DFT results

mBEEF gives the (001) surface of Sc3As2S [Immm] (11.3 Å film) a work function φ of 4.1 eV.

PET-MAD-S 1.6 (machine-learned potential) predicts that Pb substituting for Ta (site 2 of 2) in 6R-TaS2 [R3m] (1 in 8) (remark: doubtful: it includes the strain energy of another functional's geometry) has a substitution energy of 4.5 eV.

hybrid DFT (HSE06) gives a (101)-oriented surface of Sc4Zn intermetallic [I4/mmm] (9.6 Å thick film) (remark: doubtful: it includes the strain energy of another functional's geometry) an E_surf of 1.4 J/m².

DFT (LDA) predicts that W incorporated on the vanadium sublattice (W_{V}) in potassium vanadium chloride (KVCl6) [F-43m] (1/4 substitution) (remark: doubtful) has a computed largest gap near EF of 0.436 eV.

r2SCAN+SOC predicts that GeSi3C(11-20) surface [R-3m] (7.2 Å thick film) has an average DOS within approximately ±0.2 eV of the Fermi level of 0.238 states/eV per atom.

mBEEF gives a sheet of TiSn2S2Se4 [C2/m] (2 layers) an ionization potential of 6.2 eV.

hybrid DFT (HSE06) predicts that the (100) surface of MgC2 [P42/mnm] (11.8 Å film) has an E_surf of 1.1 J/m².

HSE06+D3(BJ) predicts that LaCu2Sb2S2O4 [I4/mmm] has an average DOS within approximately ±0.4 eV of the Fermi level of 0.223 states/eV per atom.

PBEsol+U gives alpha-strontium uranate(11-20) surface (7.8 Å thick film) an E_surf of 0.9 J/m².

vdW-DF-C09 gives a (001)-oriented surface of calcium silver gallium nitride (Ca2AgGaN) [P2_1/m] (22.1 Å thick film) an average DOS within approximately ±0.2 eV of the Fermi level of 0.322 states/eV per atom.

DFT (r2SCAN) gives Ru5Pt3 intermetallic [C2/m] a formation energy per atom of 0.1 eV/atom.

hybrid DFT (HSE06) gives Sn incorporated on the Se sublattice (Sn_{Se}) in zinc-blende mercury selenide (Sn doping level: 12.5%) (remark: doubtful: the k-mesh, or the interpolation on it, may be too coarse) a net spin magnetisation per cell of 0.500 μ_B and a largest local magnetic moment (spin contribution) of 0.119 μ_B.

r2SCAN+SOC gives La2Zn4GaAl3 [C222] an average DOS within approximately ±0.4 eV of the Fermi level of 0.285 states/eV per atom.

vdW-DF2 predicts that Ti incorporated on the Sn sublattice (Ti_{Sn}) in strontium orthostannate (Sr2SnO4) [Cmce] (1/4 substitution) (remark: doubtful: it includes the strain energy of another functional's geometry) has a substitution energy of -5.3 eV.

In experiments on LiO (P63/mmc), the volume is 8.37 Å³/atom (diffraction). PBEsol+D3 gives lithium peroxide (LiO) [C2/m] an atomic volume of 9 Å³/atom.

LAK predicts that Mn2FeGeN [I4/mcm] (remark: doubtful: a missing or small moment may come from starting with too little spin, or none) has an average DOS within approximately ±0.4 eV of the Fermi level of 0.680 states/eV per atom.

DFT (PBEsol) gives Co substituting for Rh in Ir3Rh2 [I4/mmm] (1 in 10) an average DOS within approximately ±0.4 eV of the Fermi level of 1.117 states/eV per atom, a spin polarization near the Fermi level of 0.53 % and a largest local magnetic moment (spin contribution) of 1.342 μ_B.

SevenNet-0 (machine-learned potential) gives a (10-10)-oriented surface of Sc3RhAl3Sn2 intermetallic [P-62m] (18.0 Å thick film) an E_surf of 1.0 J/m².

DFT (PBEsol) gives a neutral Ga vacancy in FeCoGaSi [F-43m] (32-atom cell, from the pure elements) a formation energy of 0.8 eV.

DFT (PBEsol) gives Li substituting for Ru in Ba2LaRuO6 [R-3] (1 in 4) (remark: not the ground state; doubtful: the moment doesn't fit the electron count, so bands are partly filled on this k-mesh) a computed E_gap (HOMO-LUMO) of 0.000 eV.

DFT (PBEsol) gives a neutral interstitial H atom (H_{i}) in TiSiC2 [P-4m2] (32-atom cell, chemical potentials of the pure elements) a formation energy of 0.4 eV.

hybrid DFT (HSE06) gives a (001)-oriented surface of TiAu2Zn2 intermetallic [Cmcm] (4.3 Å thick film) an average DOS within approximately ±0.2 eV of the Fermi level of 0.389 states/eV per atom.

hybrid DFT (HSE06) gives Ba substituting for Rb in RbK2Bi [Fm-3m] (1 in 8) a computed largest gap near EF of 0.484 eV and a largest local magnetic moment (spin contribution) of 0.037 μ_B.

DFT (r2SCAN) gives Cs incorporated on the Ba sublattice (Cs_{Ba}) in BaSr3Pd intermetallic [Pm-3m] (1/8 substitution) a unit cell dimension a of 6.167 Å, a mean dopant–neighbour distance over the 12 closest atoms of 4.420 Å and an atomic volume change ΔΩ/Ω0 of 0.656 %.

r2SCAN+D3(BJ) gives ZrTeS4 [C2/m] (remark: doubtful) a conduction-band effective mass of 0.27 m_0.

hybrid DFT (HSE06) gives francium cesium manganese bromide (FrCsMn2Br6) [P-6m2] (remark: not the ground state) a magnetic moment per atom of 1.0 Bohr magnetons per atom.

r2SCAN+rVV10 gives Sb substituting for Ge (site 1 of 2) in Al2Ge2O7 [P21/m] (1 in 8) a net spin magnetisation per cell of 1 μ_B and a largest local magnetic moment (spin contribution) of 0.200 μ_B.

r2SCAN+D3(BJ)-ATM+SOC predicts that hafnium disilicide (HfSi2) [C2/c] has an average DOS within approximately ±0.4 eV of the Fermi level of 0.243 states/eV per atom.

hybrid DFT (HSE06) gives Al incorporated on the Fe sublattice (Al_{Fe}) (site 1 of 2) in iron(II,III) oxide (Fe3O4) [Amm2] (1/18 substitution) a net spin magnetisation per cell of 5 μ_B.

DFT (r2SCAN) gives O incorporated on the N sublattice (O_{N}) in Ti4MoC4N [R-3m] (1/4 substitution) a substitution energy of -1.8 eV.

hybrid DFT (HSE06) gives YAgS2 [P3m1] an elastic stiffness c44 of 10.35 GPa, a ν (Hill average) of 0.355, an isotropic aggregate VP of 4.394 km s⁻¹, a transverse acoustic velocity vT in polycrystalline form of 2.083 km s⁻¹ and an elastic-constant Debye temperature TD of 243.6 K.

rev-vdW-DF2 predicts that a neutral Hg vacancy (V_{Hg}) in mercurous sulfate (Hg2SO4) [P2/c] (28-atom cell, chemical potentials of the pure elements) has a formation energy of 2.2 eV.